Q: What does r2SCAN+rVV10 give for CsBiO2 (Pbcm)?
A: The volume is 23.9 Å³ per atom.

Task: estimate the r2SCAN+U result for Fe(HF2)F2 (Cc).
Answer: largest altermagnetic splitting 0.35 eV, mean altermagnetic splitting 0.036 eV and lead of the best altermagnetic order over the best other 19.2 meV per magnetic atom

Task: estimate the PBE result for TiTa2O3 (P4/mmm).
Answer: net magnetic moment 0.00 μB per atom

Q: What does r2SCAN give for CuNiS2 (P42/mmc)?
A: The net magnetic moment is 0.00 μB per atom.

Q: What does r2SCAN give for Lu4FeC3 (Pm-3m)?
A: The net magnetic moment is 0.35 μB per atom.

Q: What does r2SCAN give for La2PtSi3 (P6/mmm)?
A: The net magnetic moment is 0.00 μB per atom.

Q: What does r2SCAN+rVV10 give for CsAlTe2 (I4/mcm)?
A: The density is 4.72 g/cm³, the energy above competing phases is 20 meV/atom and the cohesive energy is 3.36 eV/atom.

Q: What does r2SCAN+U fit to orders give for VOF (P41212)?
A: The magnon bandwidth by the fit to orders is 98 meV, the Curie-Weiss temperature by the fit to orders is 225 K and the spin-wave stiffness by the fit to orders is 102 meV Å².
Measurements on VOF (rutile, P42/mnm) find a Curie-Weiss temperature of -10 K.

Q: What does r2SCAN+U give for LiFe2CrO4 (C2)?
A: The density is 5.18 g/cm³ and the energy above competing phases is 52 meV/atom.

Task: estimate the PBE result for Gd4N2Se3 (C2/m).
Answer: volume 23.8 Å³ per atom

Q: What does rev-vdW-DF2 give for As2SeS (P1)?
A: The formation energy is -0.07 eV per atom.

Task: estimate the HSE06 result for Ba(N3)Cl (P21/m).
Answer: calculated least direct gap 5.54 eV

Task: estimate the r2SCAN+rVV10 result for Cs2YbCl4 (I4/mmm).
Answer: density 3.97 g/cm³, energy above competing phases 6 meV/atom and cohesive energy 3.82 eV/atom

Q: What does r2SCAN+rVV10 give for K2Zn3(SeO3)4 (C2/c)?
A: The density is 3.95 g/cm³, the energy above competing phases is 4 meV/atom and the cohesive energy is 3.83 eV/atom.
Experimentally, it has a density of 3.89 g/cm³ (calculated from X-ray cell).

Task: estimate the r2SCAN+rVV10 result for MoI3 (P-62m).
Answer: volume 36.0 Å³ per atom

Q: What does r2SCAN give for GdPtAg (Pnma) (remark: the magnetic order is undecided)?
A: The net magnetic moment is 0.00 μB per atom.

Task: estimate the r2SCAN result for KNa2BO3 (Pmmn).
Answer: density 2.20 g/cm³, energy above competing phases 58 meV/atom and cohesive energy 4.62 eV/atom

Task: estimate the HSEsol result for LaHS (P63/mmc).
Answer: calculated band gap 2.97 eV

Q: What does r2SCAN+rVV10 give for Sr2VWO6 (I4/m)?
A: The calculated band gap is 0.00 eV.

Q: What does r2SCAN+rVV10 give for Ta5C2PCl (P-3m1)?
A: The density is 12.49 g/cm³, the energy above competing phases is 77 meV/atom, the cohesive energy is 7.74 eV/atom and the states at Fermi level is 0.27 per eV per atom.

Task: estimate the G0W0@r2SCAN (with r2SCAN's spin-orbit coupling added) result for orthorhombic BaSi2O5.
Answer: calculated least direct gap by G0W0 with spin-orbit coupling 8.15 eV and calculated excess of the least direct gap over the band gap by G0W0 with spin-orbit coupling 0.16 eV

Task: estimate the r2SCAN result for Mg3WN4 (P-43m).
Answer: volume 19.6 Å³ per atom

Task: estimate the HSE06 result for SrMgBi2 (I4/mmm).
Answer: calculated band gap 0.00 eV

Q: What does HSE06 give for NaTbO2 (R-3m) (remark: 4f levels left out)?
A: The calculated least direct gap is 5.96 eV.

Task: estimate the r2SCAN linear response result for LiTiF4 (I41md) (transition: Néel).
Answer: Curie-Weiss temperature by linear response 48 K

Q: What does PBE give for Er2AlSi2 (Immm)?
A: The volume is 19.9 Å³ per atom.
As measured, it has a volume of 19.56 Å³/atom (diffraction).

Task: estimate the HSE06 result for Tl2MgO4 (P4122).
Answer: volume 13.5 Å³ per atom

Task: estimate the r2SCAN result for CaMg2(SO4)3 (P63/m).
Answer: calculated band gap 6.62 eV

Task: estimate the r2SCAN+rVV10 result for Bi2GaTe3Cl3 (P31m).
Answer: density 5.77 g/cm³, energy above competing phases 64 meV/atom and cohesive energy 2.88 eV/atom

Task: estimate the r2SCAN result for Gd2MgPd2 (P4/mbm).
Answer: density 8.07 g/cm³, energy above competing phases 4 meV/atom, cohesive energy 4.31 eV/atom and states at Fermi level 0.63 per eV per atom

Q: What does r2SCAN give for MAB phase Mn2AlB2 (Cmmm)?
A: The formation energy is -0.40 eV per atom.

Q: What does r2SCAN give for SrCaPb2O6 (Pmn21)?
A: The calculated band gap is 1.11 eV.